First-principles data

Q: What does DFT (PBE) give for LaTiO3 in P3m1?
A: The volume is 13.5 Å³/atom.
Measurements on LaTiO3 (Pm-3m) find a volume of 12.05 Å³/atom (diffraction).

Q: What does DFT-LDA give for MgPbS2 in P3m1?
A: The calculated band gap is 0.87 eV.

Q: What does DFT (PBE) give for GeRu5Si2 in P2/m ((100) plane strained biaxially by -2%)?
A: The lattice constant a is 5.470 Å, the lattice constant b is 3.990 Å, the lattice constant c is 9.728 Å, the density is 9.918 g/cm³, the mean distance to the nearest neighbour is 2.422 Å and the shortest distance from Ru to its first shell of neighbours is 2.342 Å.

Q: What does DFT (PBE) give for HgLuV in Fmm2 (-3% biaxial (010) strain at constant perpendicular cell length)?
A: The largest spin moment on one atom is 2.492 μB.

Task: estimate the HSE06 hybrid DFT result for Mg2Pt3O8 in P63mc.
Answer: calculated smallest direct gap 2.951 eV

Task: estimate the DFT (PBEsol) result for Al3V3N8 in R3.
Answer: lattice constant a 9.699 Å, lattice constant c 5.856 Å, density 3.612 g/cm³ and mean distance to the nearest neighbour 1.777 Å

Task: estimate the MACE-MPA-0+D3(BJ) (machine-learned potential) result for La3N5Sc2 in C2/m.
Answer: shear modulus (Hill average) 78.33 GPa and Young's modulus (Hill average) 195.9 GPa

Q: What does PET-OMat-S (machine-learned potential) give for HfZrCN in P4/mmm?
A: The bulk modulus is 238 GPa.

Task: estimate the GFN1-xTB (tight binding) result for ordered Ge0.5Si2.5N4 in Pm ((001) plane strained biaxially by +1.6%).
Answer: volume 11.8 Å³/atom

Q: What does DFT (PBEsol) give for Ni2PrSb2 in I4/mmm (remark: not the ground state)?
A: The calculated band gap is 0.00 eV.

Task: estimate the HSE06@PBE result for t-O2Zr ((110) plane strained biaxially by +2%).
Answer: calculated smallest direct gap 6.062 eV
Measurements on O2Zr (tetragonal, P42/nmc) find a smallest direct gap of 5.87 eV (film, nanostructure, 5 nm layers in Al2O3 nanolaminate, Al2O3 absorption subtracted, optical transmission and reflection).

Task: estimate the DFT-LDA result for antifluorite K2Te (at 1 gigapascals).
Answer: calculated band gap 2.07 eV

Task: estimate the DFT (PBEsol) result for WC-type MoP.
Answer: density of states within about 0.2 eV of the Fermi level 0.384 states/eV per atom, mean Fermi velocity 6.316 10⁵ m/s, shear modulus (Hill average) 145.7 GPa, Young's modulus (Hill average) 363.0 GPa, elastic constant C11 366.1 GPa and elastic constant C12 131.4 GPa

Task: estimate the r2SCAN meta-GGA result for AlBGa2N4 in Cm (at 6 gigapascals).
Answer: calculated smallest direct gap 2.174 eV

Q: What does vdW-DF-cx give for HgTiO2Cl2 in Pmm2?
A: The formation energy is -1.83 eV/atom.

Task: estimate the DFT (PBEsol) result for Cd3Cu2MgO6 in P31m.
Answer: volume 13.7 Å³/atom

Task: estimate the LAK result for AuCa2N in Fm-3m (at 5 gigapascals).
Answer: calculated band gap 0.59 eV

Q: What does DFT (PBEsol) give for Co2KSe2 in I4/mmm?
A: The density of states within about 0.2 eV of the Fermi level is 0.791 states/eV per atom, the spin polarisation near the Fermi level is 31.84 %, the largest spin moment on one atom is 0.791 μB, the Drude plasma energy (mean over directions) is 3.108 eV, the Drude plasma energy (in the basal plane) is 3.508 eV and the Drude plasma energy (along c) is 2.090 eV.
When it is measured, the ordered moment is 0.6 μB (for Co, give or take 0.1, at 3.5 K, by neutron diffraction, on a powder).

Q: What does MACE-MPA-0 (machine-learned potential) give for BiO4Ta in C2/c?
A: The energy relative to the Cmmm structure is -107.7 meV/atom.

Q: What does DFT-LDA give for Li3Sb in P4/mmm (remark: doubtful: it includes the strain energy of another functional's geometry)?
A: The formation energy is -0.49 eV/atom.

Task: estimate the DFT (PBE) result for AlGa2N4Sc in P-42m.
Answer: elastic Debye temperature 585.3 K

Q: What does SevenNet-l3i5 (machine-learned potential) give for ordered Sn0.25Si0.75 in Fmm2 ((010) plane strained biaxially by +1.5%) (remark: without LO-TO splitting)?
A: The highest zone-center phonon is 410 cm-1.

Task: estimate the DFT-LDA result for MoS5Se3W3 in Pm (at 4 gigapascals).
Answer: calculated band gap 0.66 eV

Task: estimate the RPBE result for WMoO6 in Amm2 (+3% uniaxial strain along [010]).
Answer: calculated smallest direct gap 1.732 eV